DFT results

Within rev-vdW-DF2, Mo4Te5S3 [Cm] is found to have a formation energy of -0.52 eV/atom.

Within r2SCAN, rhombohedral MgLa$_{2}$SnO$_{6}$ [R$\bar{3}$] is found to have a formation energy of -3.12 eV/atom.

monoclinic Sr$_{3}$IrO$_{6}$ [C2/m] was studied in MS0 (remark: doubtful: it includes the strain energy of another functional's geometry), where its formation energy equals -2.18 eV/atom.

NiAgCu2 [I4/mmm] was studied in r2SCAN+rVV10, where its formation energy equals 0.16 eV/atom.

cubic CsNa$_{2}$Bi [Fm$\bar{3}$m] was studied in SevenNet-l3i5 (machine-learned potential), where its formation energy equals -0.33 eV/atom.

monoclinic Cd$_{3}$AlGa$_{2}$Bi$_{3}$Te$_{3}$ [Cm] was studied in r2SCAN+SOC (remark: doubtful: it includes the strain energy of another functional's geometry), where its formation energy equals -0.25 eV/atom.

Within MACE-MPA-0 (machine-learned potential), trigonal YAgSe$_{2}$ [P$\bar{3}$m1] is found to have a formation energy of -1.21 eV/atom.

orthorhombic NbO$_{2}$ (niobium dioxide) [Cmcm] was studied in PBEsol (remark: doubtful: two programs disagree under PBEsol), where its formation energy equals -2.45 eV/atom. As measured, NbO2 (I41/a) has a formation enthalpy of -796.2 kJ/mol (298 K).

monoclinic TaSeS [Cm] was studied in rev-vdW-DF2 (remark: doubtful: it includes the strain energy of another functional's geometry), where its formation energy equals -1.02 eV/atom.

Bi8Te9S3 [Pm] was studied in rev-vdW-DF2, where its formation energy equals -0.23 eV/atom.

monoclinic Sr$_{2}$ScZrO$_{6}$ [P2$_{1}$/c] was studied in MACE-MPA-0 (machine-learned potential), where its formation energy equals -3.18 eV/atom.

Within PET-OMAD-S (machine-learned potential), cubic PtAs$_{2}$ (platinum diarsenide) [Pa$\bar{3}$] is found to have a formation energy of -0.52 eV/atom. In experiments on it, the formation enthalpy is -176 kJ/mol (give or take 0.051, at 298 K, from decomposition pressures by torsion effusion).

Within SevenNet-0 (machine-learned potential), AuBiSbF12 [P1] (remark: doubtful: it includes the strain energy of another functional's geometry) is found to have a formation energy of -1.74 eV/atom.

Within LDA, tetragonal Ta$_{2}$CoNi$_{5}$Al$_{4}$ [I4/mmm] (remark: doubtful: it includes the strain energy of another functional's geometry) is found to have a formation energy of -0.54 eV/atom.

Within mBEEF, hexagonal TiFeP [P$\bar{6}$2m] is found to have a formation energy of -0.94 eV/atom.

Within vdW-DF, tetragonal Mn$_{3}$Co$_{2}$Pt$_{3}$Ni$_{4}$ [P4mm] (remark: doubtful: it includes the strain energy of another functional's geometry) is found to have a formation energy of -0.14 eV/atom.

MnCo3Fe6Ni6 [I4mm] was studied in PBEsol, where its formation energy equals 0.03 eV/atom.

cubic TiNbWAl [F$\bar{4}$3m] was studied in vdW-DF3-opt2 (remark: doubtful: it includes the strain energy of another functional's geometry), where its formation energy equals -0.18 eV/atom.

LaBiO2Te [P21/m] was studied in HSE06, where its formation energy equals -2.01 eV/atom.

orthorhombic Ag$_{3}$SiTe$_{4}$ [Pmn2$_{1}$] was studied in SG4 (remark: doubtful: it includes the strain energy of another functional's geometry), where its formation energy equals 0.02 eV/atom.

Within PBEsol, IrCo9 [P-6m2] is found to have a formation energy of 0.05 eV/atom.

monoclinic In$_{5}$GaP$_{2}$Sb$_{4}$ [Cm] was studied in SCAN (remark: doubtful: it includes the strain energy of another functional's geometry), where its formation energy equals -0.18 eV/atom.

tetragonal Ti$_{2}$SiAsTe$_{2}$ [P$\bar{4}$m2] was studied in r2SCAN-L (remark: doubtful: it includes the strain energy of another functional's geometry), where its formation energy equals -0.64 eV/atom.

Within PBEsol, AcZn2VN4 [I-42m] is found to have a formation energy of -0.73 eV/atom.

orthorhombic SrCaAuAl [Amm2] was studied in r2SCAN, where its formation energy equals -0.51 eV/atom.

trigonal Y$_{3}$Ag$_{2}$Al [P$\bar{3}$m1] was studied in rev-vdW-DF2 (remark: doubtful: it includes the strain energy of another functional's geometry), where its formation energy equals -0.39 eV/atom.

Within SevenNet-l3i5 (machine-learned potential), Ti2B [C2/m] is found to have a formation energy of -0.52 eV/atom.

orthorhombic Mg$_{5}$S$_{3}$Te$_{2}$ [Immm] was studied in PET-OMat-S (machine-learned potential), where its formation energy equals -1.12 eV/atom.

tetragonal Pt$_{5}$Zn$_{4}$Ga [P4/mmm] was studied in HSE06 (remark: doubtful: it includes the strain energy of another functional's geometry), where its formation energy equals -0.73 eV/atom.

Within rVV10, orthorhombic ZrFe$_{4}$SiGe [Cmmm] (remark: doubtful: it includes the strain energy of another functional's geometry) is found to have a formation energy of -0.31 eV/atom.

monoclinic TaSn$_{3}$Te$_{4}$S$_{2}$Se$_{2}$ [Pm] was studied in r2SCAN+rVV10, where its formation energy equals -0.39 eV/atom.

Within LDA, CaHgBr2 [R-3m] (remark: doubtful: it includes the strain energy of another functional's geometry) is found to have a formation energy of -1.63 eV/atom.